| crystal | symmetry | system | theory | remark | result | experimental value |
|---|---|---|---|---|---|---|
| trigonal Ga₃PAsSb | #156 | - | PET-MAD-S 1.6 (machine-learned potential) | without LO-TO splitting | maximum zone-center phonon frequency (no LO-TO splitting) 343 cm-1 | - |
| cubic Tl₂SiF₆ (thallium fluorosilicate) | #225 | same cell size and shape as Cs₂SiF₆ | B3PW91 | - | calculated direct band gap 6.875 eV | - |
| orthorhombic AgPtCd₂ | #47 | - | HSE | doubtful: it includes the strain energy of another functional's geometry | E_form -0.3 eV per atom | - |
| gamma′-gallium monoselenide | - | - | r2SCAN0 | - | calculated direct band gap 2.591 eV | GaSe (phase not stated): smallest direct gap 2.11 eV (77 K, at zone centre, electroreflectance) |
| monoclinic Li₂GeI₄ | #12 | - | r²SCAN | - | E_form -1.0 eV per atom | - |
| Mo2RhCo | Pmmm | +3.6% uniaxial strain along [001], other dimensions held | GGA-PBEsol | - | D(E) averaged from about 0.2 eV below to about 0.2 eV above E_F 0.686 states/eV per atom; avg. Fermi velocity v_F 4.385 10⁵ m/s; energy relative to the unstrained structure 27.36 meV atom⁻¹; uniaxial stress (tension positive) 17.00 GPa | - |
| NaBeAs | P-6m2 | - | r²SCAN | - | volume 19 Å3/atom | NaBeAs (P63/mmc): volume 18.85 Å³/atom (diffraction) |
| MgGeO3 | R32 | - | r2SCAN+D3(BJ)-ATM | - | E_form -2.3 eV per atom | MgGeO3 (phase not stated): formation enthalpy -1208.3 kJ/mol, or -2.5046 eV/atom (298 K) |
| AuGeAs2 | C2/m | - | optB88-vdW | - | volume 21 Å3/atom | - |
| cubic LiBC₄As₄ | #215 | - | GGA-PBEsol | - | volume 30 Å3/atom | - |
| orthorhombic RbKCl₂F₂ | #63 | - | SevenNet-l3i5 (machine-learned potential) | - | Hill shear modulus 5.95 GPa; E_VRH 15.87 GPa; max. Γ phonon freq. (computed cell) 407.8 cm-1; energy relative to the composition-weighted average of RbClF and KClF in their I4/mmm forms 3.431 meV atom⁻¹; Hill-averaged Poisson ratio 0.333; speed of sound (longitudinal, polycrystalline) 3.034 km s⁻¹ | - |
| monoclinic NiP2 | C2/c | - | HSEsol | - | calculated direct band gap 1.473 eV | optical gap 0.73 eV (298 K) |
| B2 PdLi | - | +3% (111) biaxial strain, out-of-plane dimension fixed | LDA | - | D(E) averaged from about 0.2 eV below to about 0.2 eV above E_F 0.352 states/eV per atom; avg. Fermi velocity v_F 7.637 10⁵ m/s; energy relative to the unstrained structure 13.78 meV atom⁻¹; mean in-plane stress σ_∥ (positive = tensile) 5.977 GPa | - |
| rhombohedral CdSc₂O₄ | #160 | same cell size and shape as Sc₂ZnO₄ | GGA-PBEsol | - | calculated E_g 2.4 eV | - |
| tetragonal PbRb₂F₂Cl₂ | #139 | - | SevenNet-l3i5 (machine-learned potential) | - | K_0 22 GPa | - |
| β-dialuminium titanium pentaoxide | - | +2.4% uniaxial strain parallel to [010] | r²SCAN | - | volume 10 Å3/atom | - |
| MgZrF6 | Fm-3m | - | LDA | doubtful: it includes the strain energy of another functional's geometry | E_form -3.9 eV per atom | - |
| monoclinic Bi₂AsS₂ | #12 | - | PBEsol+SOC | doubtful: it includes the strain energy of another functional's geometry | E_form -0.2 eV per atom | - |
| trigonal Al₂InNAs₂ | #156 | +1.5% isotropic strain within the (0001) plane | r²SCAN | - | perpendicular strain ε_⊥ along the (0001) normal -0.732 % | - |
| rhombohedral Cd₄ZnS₂Te₃ | #160 | - | r²SCAN | without LO-TO splitting | maximum zone-center phonon frequency (no LO-TO splitting) 305 cm-1 | - |
| tetragonal Cd₂MgS₂Se | #119 | - | PET-OMAD-S (machine-learned potential) | - | K_0 55 GPa | - |
| orthorhombic ZnMg₃O₂S₂ | #25 | - | r²SCAN | - | max. Γ phonon freq. (computed cell) 608.8 cm-1 | - |
| LaInGaSn | Pmmm | - | LDA | - | E_form -0.6 eV per atom | - |
| Be3Cd3S5Se | P3m1 | - | PET-OMAD-S (machine-learned potential) | without LO-TO splitting | maximum zone-center phonon frequency (no LO-TO splitting) 603 cm-1 | - |